Calculated properties

AgAlS₂SnTe₂ in C2 | DFT-r2SCAN | D_calc: 4.684 g cm⁻³ | average nearest-neighbor distance: 2.443 angstrom | lattice parameter a: 8.437 angstrom | lattice constant b: 10.84 angstrom | c-axis lattice parameter: 5.940 angstrom | angle between the a and c axes of the conventional cell: 131.6 deg
Ag₂NiZn₃ in P4/mmm | DFT-r2SCAN | D_calc: 9.161 g cm⁻³ | average nearest-neighbor distance: 2.619 angstrom | lattice parameter a: 2.876 angstrom | c-axis lattice parameter: 10.31 angstrom | average distance from the Ag site to its 13 nearest neighbors: 2.840 angstrom
ordered In₀.₅Ga₀.₅SbO₄ in P1̄ | DFT-r2SCAN | D_calc: 6.678 g cm⁻³ | average nearest-neighbor distance: 1.985 angstrom | lattice parameter a: 4.709 angstrom | lattice constant b: 5.622 angstrom | c-axis lattice parameter: 5.649 angstrom | mean nearest-neighbour (NN) distance of gallium for a coordination number of 6: 2.016 angstrom
CN₃Ta₂Ti₂ in Pm | DFT-r2SCAN | D_calc: 10.10 g cm⁻³ | average nearest-neighbor distance: 2.187 angstrom | lattice parameter a: 5.586 angstrom | lattice constant b: 2.952 angstrom | c-axis lattice parameter: 5.811 angstrom | angle between the a and c axes of the conventional cell: 118.6 deg
AgSnSrZn₂ in Imm2 | DFT-r2SCAN | D_calc: 6.535 g cm⁻³ | average nearest-neighbor distance: 2.788 angstrom | lattice parameter a: 4.379 angstrom | lattice constant b: 4.454 angstrom | c-axis lattice parameter: 11.59 angstrom | average distance from the Ag site to its 5 nearest neighbors: 2.731 angstrom
ordered Sn₀.₂₅Si₀.₇₅O₂ in Pmmm | DFT-r2SCAN | D_calc: 5.151 g cm⁻³ | average nearest-neighbor distance: 1.799 angstrom | lattice parameter a: 2.803 angstrom | lattice constant b: 6.140 angstrom | c-axis lattice parameter: 6.200 angstrom | average distance from the Sn site to its 6 nearest neighbors: 1.972 angstrom
Ga3Al2P3N2 in R3m | DFT-r2SCAN | D_calc: 3.885 g cm⁻³ | average nearest-neighbor distance: 2.118 angstrom | lattice parameter a: 3.574 angstrom | c-axis lattice parameter: 44.52 angstrom | average distance from the N site to its 4 nearest neighbors: 2.086 angstrom
AsIn₂N in Pmc2₁ | DFT-r2SCAN | D_calc: 6.233 g cm⁻³ | average nearest-neighbor distance: 2.299 angstrom | lattice parameter a: 3.907 angstrom | lattice constant b: 6.791 angstrom | c-axis lattice parameter: 6.397 angstrom | average distance from the As site to its 4 nearest neighbors: 2.610 angstrom
tetragonal scheelite LuNbO₄ | DFT-HSE06 | D_calc: 7.662 g cm⁻³ | average nearest-neighbor distance: 1.936 angstrom | lattice parameter a: 5.145 angstrom | c-axis lattice parameter: 10.87 angstrom | average distance from the Lu site to its 8 nearest neighbors: 2.327 angstrom
AsGa₃Hg₃Sb₂Te₃ in Cm | DFT-r2SCAN | D_calc: 6.810 g cm⁻³ | average nearest-neighbor distance: 2.624 angstrom | lattice parameter a: 7.585 angstrom | lattice constant b: 13.15 angstrom | c-axis lattice parameter: 7.809 angstrom | angle between the a and c axes of the conventional cell: 108.8 deg
Ac₂Te₆Tl₃Y in C2/m | DFT-HSE06 | D_calc: 6.857 g cm⁻³ | average nearest-neighbor distance: 3.248 angstrom | lattice parameter a: 8.128 angstrom | lattice constant b: 14.06 angstrom | c-axis lattice parameter: 8.584 angstrom | angle between the a and c axes of the conventional cell: 108.4 deg
CaSnI4 in C2/m | r²SCAN+rVV10 | D_calc: 4.548 g cm⁻³ | average nearest-neighbor distance: 3.140 angstrom | lattice parameter a: 15.94 angstrom | lattice constant b: 4.470 angstrom | c-axis lattice parameter: 7.818 angstrom | angle between the a and c axes of the conventional cell: 119.1 deg
HfTi3N4 in Pmmm | DFT-r2SCAN | D_calc: 7.760 g cm⁻³ | average nearest-neighbor distance: 2.132 angstrom | lattice parameter a: 3.065 angstrom | lattice constant b: 4.320 angstrom | c-axis lattice parameter: 6.111 angstrom | average distance from the Ti site to its 6 nearest neighbors: 2.158 angstrom
CrCu₅ in Cmmm | DFT-PBEsol (remark: not the ground state) | D_calc: 8.671 g cm⁻³ | average nearest-neighbor distance: 2.527 angstrom | lattice parameter a: 3.657 angstrom | lattice constant b: 10.75 angstrom | c-axis lattice parameter: 3.603 angstrom | average distance from the Cu site to its 12 nearest neighbors: 2.554 angstrom
Ga₂N₃Sc in Imm2 | DFT-r2SCAN | D_calc: 5.041 g cm⁻³ | average nearest-neighbor distance: 1.976 angstrom | lattice parameter a: 3.271 angstrom | lattice constant b: 9.869 angstrom | c-axis lattice parameter: 4.620 angstrom | average distance from the Ga site to its 4 nearest neighbors: 1.967 angstrom
YTlTe2 in R-3m | DFT-r2SCAN | D_calc: 6.513 g cm⁻³ | average nearest-neighbor distance: 3.195 angstrom | lattice parameter a: 4.450 angstrom | c-axis lattice parameter: 24.46 angstrom | average distance from the Te site to its 3 nearest neighbors: 3.103 angstrom [experimental value: density = 6.49 g/cm³ (α-NaFeO2 type, X-ray density), a = 4.47, c = 24.32 Å (α-NaFeO2 type)]
CoMnO₃ in R3 | DFT-PBEsol | D_calc: 6.243 g cm⁻³ | average nearest-neighbor distance: 1.883 angstrom | lattice parameter a: 4.765 angstrom | c-axis lattice parameter: 13.14 angstrom | average distance from the Mn site to its 6 nearest neighbors: 1.919 angstrom
ordered Y₂Sc₀.₅In₀.₅N₃ in Pm | DFT-HSE06 | D_calc: 6.054 g cm⁻³ | average nearest-neighbor distance: 2.343 angstrom | lattice parameter a: 5.870 angstrom | lattice constant b: 3.387 angstrom | c-axis lattice parameter: 8.268 angstrom | angle between the a and c axes of the conventional cell: 90.42 deg
ordered SrS₀.₅Se₀.₅ in R3m | DFT-r2SCAN | D_calc: 4.035 g cm⁻³ | average nearest-neighbor distance: 3.058 angstrom | lattice parameter a: 4.274 angstrom | c-axis lattice parameter: 22.34 angstrom | minimum distance from Sr to any other atom: 3.024 angstrom
AgAuCa₂ in Fm3̄m | DFT-r2SCAN | D_calc: 6.647 g cm⁻³ | average nearest-neighbor distance: 3.149 angstrom | lattice parameter a: 7.273 angstrom | average distance from the Ca site to its 8 nearest neighbors: 3.149 angstrom
MoNi in Pmma | DFT-r2SCAN | D_calc: 9.938 g cm⁻³ | average nearest-neighbor distance: 2.584 angstrom | lattice parameter a: 4.255 angstrom | lattice constant b: 2.609 angstrom | c-axis lattice parameter: 4.655 angstrom | average distance from the Ni site to its 12 nearest neighbors: 2.626 angstrom
NaRhSe₂ in R3m | DFT-HSE06 | D_calc: 5.323 g cm⁻³ | average nearest-neighbor distance: 2.579 angstrom | lattice parameter a: 3.761 angstrom | c-axis lattice parameter: 21.69 angstrom | average distance from the Na site to its 5 nearest neighbors: 2.940 angstrom
AuBa₂FO₂ in R3̄m | DFT-r2SCAN | D_calc: 6.491 g cm⁻³ | average nearest-neighbor distance: 2.341 angstrom | lattice parameter a: 4.289 angstrom | average distance from the Au site to its 2 nearest neighbors: 2.002 angstrom
TaSi4C3Ge2 in Cm | DFT-r2SCAN | D_calc: 5.521 g cm⁻³ | average nearest-neighbor distance: 2.011 angstrom | lattice parameter a: 10.09 angstrom | lattice constant b: 3.064 angstrom | c-axis lattice parameter: 9.852 angstrom | angle between the a and c axes of the conventional cell: 110.5 deg
Ge₃S₄Te₂ in P3m1 | r²SCAN+rVV10 | D_calc: 4.986 g cm⁻³ | average nearest-neighbor distance: 2.541 angstrom | lattice parameter a: 3.454 angstrom | c-axis lattice parameter: 19.38 angstrom | average distance from the Ge site to its 6 nearest neighbors: 2.609 angstrom
ZnCdSe2 in Pmc21 | DFT-r2SCAN | D_calc: 5.434 g cm⁻³ | average nearest-neighbor distance: 2.504 angstrom | lattice parameter a: 4.140 angstrom | lattice constant b: 7.253 angstrom | c-axis lattice parameter: 6.833 angstrom | average distance from the Zn site to its 4 nearest neighbors: 2.467 angstrom
ordered Zr₀.₅Ti₀.₅S₂ in P1̄ | DFT-r2SCAN | D_calc: 3.835 g cm⁻³ | average nearest-neighbor distance: 2.456 angstrom | lattice parameter a: 6.019 angstrom | lattice constant b: 6.229 angstrom | c-axis lattice parameter: 6.265 angstrom | mean nearest-neighbour (NN) distance of titanium for a coordination number of 7: 2.514 angstrom
D019 Ir₃W | DFT-r2SCAN | D_calc: 21.86 g cm⁻³ | average nearest-neighbor distance: 2.713 angstrom | lattice parameter a: 5.507 angstrom | c-axis lattice parameter: 4.399 angstrom | average distance from the W site to its 12 nearest neighbors: 2.734 angstrom [experimental value: a = 5.496, c = 4.39 Å (diffraction)]
ordered In₀.₅Ga₀.₂₅Al₀.₂₅P in P4̄m2 | DFT-r2SCAN | D_calc: 4.084 g cm⁻³ | average nearest-neighbor distance: 2.424 angstrom | lattice parameter a: 4.008 angstrom | c-axis lattice parameter: 11.39 angstrom | average distance from the P site to its 4 nearest neighbors: 2.461 angstrom
ClFRb₂ in R3̄m | DFT-HSE06 | D_calc: 3.192 g cm⁻³ | average nearest-neighbor distance: 3.014 angstrom | lattice parameter a: 4.331 angstrom | c-axis lattice parameter: 21.65 angstrom | average distance from the Rb site to its 6 nearest neighbors: 3.091 angstrom
InTe₂Y in R3m | DFT-r2SCAN | D_calc: 5.517 g cm⁻³ | average nearest-neighbor distance: 3.179 angstrom | lattice parameter a: 4.389 angstrom | c-axis lattice parameter: 24.84 angstrom | average distance from the Y site to its 6 nearest neighbors: 3.097 angstrom
YTiB4 in Immm | DFT-r2SCAN | D_calc: 4.814 g cm⁻³ | average nearest-neighbor distance: 2.055 angstrom | lattice parameter a: 3.157 angstrom | lattice constant b: 5.479 angstrom | c-axis lattice parameter: 7.180 angstrom | average distance from the Ti site to its 12 nearest neighbors: 2.554 angstrom